Calculated properties

| Formula | Symmetry | System | Method | Remark | Result | experimental value |
|---|---|---|---|---|---|---|
| W2B | I4/mcm | - | HSE12s | - | V/N 12 Å3/atom | volume = 12.26 Å³/atom (diffraction) |
| β-tungsten silicide | - | -1% uniaxial strain along [1-100] | MACE-MPA-0 (machine-learned potential) | without LO-TO splitting | highest Γ-point phonon frequency 431 cm^-1 | WSi2 (I4/mmm): highest zone-centre phonon = 450 cm⁻¹ (film, Raman scattering) |
| CdTlP3O6 | R3 | - | r2SCAN meta-GGA | - | V/N 17 Å3/atom | - |
| PbSrSO6 | P312, trigonal | - | SCAN0 | - | calculated E_g (direct) 4.079 eV | - |
| Ag4TeSe | P4mm | - | r2SCAN+D3(BJ) | - | ΔH_f 0.0 eV atom⁻¹ | - |
| MgBaPH | P6_3mc, hexagonal | - | mBJ | - | electron effective mass m* 0.48 m₀ | - |
| alpha-iron disilicide | - | -1% uniaxial strain along [001] | HSEsol | - | density of electronic states g(E) within roughly 0.2 eV on either side of the Fermi level 0.312 states/eV per atom; mean Fermi speed 3.196 10⁵ m/s; total energy per atom referenced to zero strain 1.819 meV/atom; axial stress under uniaxial loading (tensile positive) -4.998 GPa | - |
| Ge5SSe3Te | R3m | - | DFT (PBEsol) | doubtful: it relaxed to a cell whose proportions differ from the given one's by over 8% | ΔH_f -0.2 eV atom⁻¹ | - |
| CaAl2S4 (calcium thioaluminate) | R-3m, rhombohedral | +1.5% shear strain between [1-100] and [0001] | vdW-DF3-opt2 | - | total energy per atom referenced to zero strain 0.228 meV/atom; tangential stress 0.221 GPa | - |
| Zr2SbS | R3m, rhombohedral | on the lattice of Ti2SbS | optB86b-vdW | - | density of electronic states g(E) within roughly 0.2 eV on either side of the Fermi level 0.485 states/eV per atom; mean Fermi speed 5.850 10⁵ m/s | - |
| SnYRbBr6 | P312, trigonal | - | r2SCAN meta-GGA | - | orientationally averaged electronic relative permittivity ε_r,∞ 3.201; direction-averaged n(0) 1.789; linear birefringence (e-ray index minus o-ray index) -0.182 | - |
| CaTe (calcium monotelluride) | P6_3/mmc, hexagonal | - | HSE06 hybrid DFT | - | lowest Γ-point phonon frequency excluding acoustic modes (imaginary reported as negative) 83.79 cm^-1 | - |
| CuMgAs | P6_3/mmc, hexagonal | - | DFT (PBEsol) | - | theoretical density 5.363 g/cm^3; mean nearest-neighbour (NN) spacing 2.540 angstrom; lattice parameter a 4.058 angstrom; c 7.068 angstrom; ⟨d_NN⟩ (Mg site, 12-fold coordination) 2.935 angstrom | - |
| Ni2Zn3Y | Cmmm, orthorhombic | - | HSE06 hybrid DFT | - | calculated energy gap 0.0 eV | - |
| AlTiRu | I4mm, tetragonal | +6.75% shear strain between [110] and [001] | HSE12 | - | net spin moment 0.3 μ_B/atom | - |
| CuIrMg4 | I422, tetragonal | at 2.5 GPa | HSE06 hybrid DFT | - | lowest Γ-point phonon frequency excluding acoustic modes (imaginary reported as negative) 107.4 cm^-1 | - |
| FeMn3Hf2 | R-3m, rhombohedral | -1% uniaxial strain along [0001] | OFR2 | - | net spin moment 0.6 μ_B/atom | - |
| Au4V | I4/mmm, tetragonal | - | MACE-MPA-0 (machine-learned potential) | - | polycrystalline shear modulus in the Voigt-Reuss-Hill approximation 30.08 GPa; E_VRH 83.85 GPa; C11 184.2 GPa; C12 95.64 GPa; C13 114.7 GPa; C33 165.0 GPa | - |
| ScCuAg | I4mm | - | SCAN | - | density of electronic states g(E) within roughly 0.2 eV on either side of the Fermi level 0.346 states/eV per atom; mean Fermi speed 5.546 10⁵ m/s | - |
| CaAg2SiSe2S2 | C2 | - | r2SCAN meta-GGA | - | harmonic mean of the directional hole effective masses 0.376 m₀; highest Γ-point phonon frequency of the simulation cell 507.9 cm^-1; ΔH_mix relative to CaAg2SiSe4 (I222) and CaAg2SiS4 (I222) 5.206 meV/atom | - |
| AlCuRhHf | F-43m, cubic | - | MS0 | - | V/N 15 Å3/atom | - |
| K2TaRuO6 | Fm-3m | - | PBEsol+DMFT | not the ground state | max. long-lived d moment (PM state) 2.235 Bohr magnetons; largest unscreened (instantaneous) d-shell local moment 2.582 Bohr magnetons | - |
| Zn4Mg2Se4STe | P1, triclinic | - | AM05 | doubtful: it includes the strain energy of another functional's geometry | ΔH_f -0.8 eV atom⁻¹ | - |
| NiCo2RuSi8 | P4/mmm, tetragonal | - | PET-OMat-S (machine-learned potential) | - | V/N 14 Å3/atom | - |